DFT results

MnFe2Ni5 in C222, +1% equibiaxial strain in (001) by PBEsol → distance from manganese to the furthest atom in its first coordination sphere 2.559 angstrom, strain perpendicular to the (001) plane -0.604 %
NaLiGa2Te4 in P-42_1m by PET-MAD-S 1.6 (machine-learned potential) (remark: doubtful: it relaxed to a cell whose proportions differ from the given one's by over 8%) → ΔEf -0.63 eV per atom
Ag3Cu4Al5 in Cmm2, pressurized to 5 GPa by PBEsol → distance from aluminum to the furthest atom in its first coordination sphere 3.157 angstrom, volumetric strain -3.979 %
ScNi2 in Fd-3m, +5.4% shear strain between [110] and [001] by LDA → near-Fermi-level density of states (DOS, window half-width ≈ 0.2 eV) 0.692 states/eV per atom
2H-copper indium oxide in P6_3/mmc by GW (G0W0@PBE) → calculated lowest direct band-gap energy E_dir 1.902 eV
BeMnAsCl in Cm by LDA → max. atomic spin moment ms 4.170 μ_B
Mo2Se3Te in P-3m1 by optB86b-vdW → calculated lowest direct band-gap energy E_dir 0.776 eV [measured: Mo2Se3Te (alloy, P63/mmc): optical gap = 1.42 eV (1 layer, photoluminescence peak)]
ZrNbCN in P4mm, uniaxially strained by -1.5% along [001] by MACE-MPA-0 (machine-learned potential) → E_strained − E_unstrained 4.090 meV atom⁻¹, uniaxial tensile stress (negative in compression) -7.538 GPa
strontium orthoplumbate in Pbam, +1.5% [100] uniaxial strain, lateral dimensions fixed by PBEsol → E_strained − E_unstrained 1.747 meV atom⁻¹, uniaxial tensile stress (negative in compression) 2.696 GPa
Sn2Ge2Se3Te in Pm by TASK → hole effective mass (harmonic mean over directions) 0.340 m_e
GeSiO4 in P-3m1 by LDA → calculated lowest direct band-gap energy E_dir 3.545 eV
Sc2TaNbO8 in C2, with the lattice vectors of Y2TaNbO8 by PBE → hole effective mass (harmonic mean over directions) 1.722 m_e
AlB6N7 in Fmm2 by GFN1-xTB (tight binding) → minimum optical phonon frequency ω_min at the Γ point (imaginary modes negative) -155.2 cm^-1
Ge2C in P3m1, pressurized to 6 GPa by PBEsol (remark: doubtful: the k-mesh, or the interpolation on it, may be too coarse) → average nearest-neighbor distance 2.071 angstrom, distance from germanium to the furthest atom in its first coordination sphere 2.685 angstrom
In2AlAs2Sb in P3m1 by rSCAN → volume 28.6 Å^3/atom
TaNb3P4 in Pmm2 by PBE → unit-cell parameter a 3.334 angstrom, unit-cell edge length b 3.344 angstrom, lattice constant c 11.47 angstrom, theoretical density 7.574 g/cm3, average nearest-neighbor distance 2.542 angstrom